Simulation summary

Calculations on HfAl₈ (I4/mmm) with PET-OMat-S (machine-learned potential) yield a volume of 17.1 Å³/atom.
Calculations on GeSc4STe6 (P-3m1) with r²SCAN+rVV10 yield a volume of 27.9 Å³/atom.
Calculations on elemental bismuth (Pnma) with LDA (remark: doubtful) yield a volume of 32.6 Å³/atom. In experiments on Bi (R-3m), the volume is 35.38 Å³/atom (diffraction).
With r2SCAN, we obtain for Ba₂Sc₂O₅ (Pbam) (4 GPa) a volume of 15.2 Å³/atom.
With r2SCAN, we obtain for VRh₂ (I4/mmm) a volume of 13.5 Å³/atom.
With r²SCAN+D3(BJ), we obtain for NbMoWReSe8 (Pmm2) (+1.5% biaxial strain in the (010) plane) a volume of 21.1 Å³/atom.
With rVV10, we obtain for tungsten(VI) oxytetrafluoride (C2/c) a volume of 14.8 Å³/atom. Experiment gives WOF4 (C2/m) a volume of 14.86 Å³/atom (diffraction).
With r2SCAN, we obtain for Y2Zr2Rh3 (R-3m) a volume of 21.3 Å³/atom.
Calculations on VSiC₂ (P3m1) (+0.5% uniaxial strain parallel to [11-20]) with MACE-MPA-0 (machine-learned potential) yield a volume of 11.1 Å³/atom.
With PBEsol, we obtain for Ta₇W (R-3m) a volume of 17.4 Å³/atom.
With SevenNet-0 (machine-learned potential), we obtain for KNaTa2O6 (Amm2) (+3% biaxial strain in the (100) plane) a volume of 13.4 Å³/atom.
With rev-vdW-DF2, we obtain for HfTaSnTe6 (P3m1) a volume of 29.7 Å³/atom.
With PBEsol, we obtain for CuSnBi (Fddd) a volume of 22.0 Å³/atom.
With r²SCAN+rVV10, we obtain for Mg₅Co₆Al (Immm) a volume of 14.2 Å³/atom.
Calculations on PtCuGaAl (F-43m) with HSEsol+SOC yield a volume of 13.6 Å³/atom.
Calculations on calcium wolframate (R-3m) with PET-OMat-S (machine-learned potential) yield a volume of 11.7 Å³/atom. Measurements on CaWO4 (I41/a) find a volume of 13.03 Å³/atom (diffraction).
Calculations on Na2InGaTe4 (Amm2) with HSE06 yield a volume of 36.2 Å³/atom.
Calculations on TiCo₆Ge₆ (P6/mmm) (-1% uniaxial strain parallel to [11-20]) with MACE-MPA-0 (machine-learned potential) yield a volume of 13.1 Å³/atom.
With PET-OMat-S (machine-learned potential), we obtain for lanthanum fluoroselenide (P6₃/mmc) (under biaxial strain of +1% in the (0001) plane) a volume of 21.7 Å³/atom.
With rVV10, we obtain for C₁₂H₄I₄O₂S₄ (P-1) (under biaxial strain of -0.5% in the (100) plane) a volume of 16.6 Å³/atom. Experiment gives unstrained C12H4I4O2S4 (P-1) a volume of 17.76 Å³/atom (300 K, diffraction).
With r2SCAN, we obtain for FePbGe (Ima2) a volume of 18.9 Å³/atom.
Calculations on In₅SnSb₂AsTe (P1) (under biaxial strain of +3% in the (001) plane) with PBEsol yield a volume of 34.8 Å³/atom.
With r2SCAN, we obtain for CuS2O7 (P-1) (at 3 GPa) a volume of 12.6 Å³/atom.
With PBEsol, we obtain for LaBi₂ (Cmmm) a volume of 30.9 Å³/atom.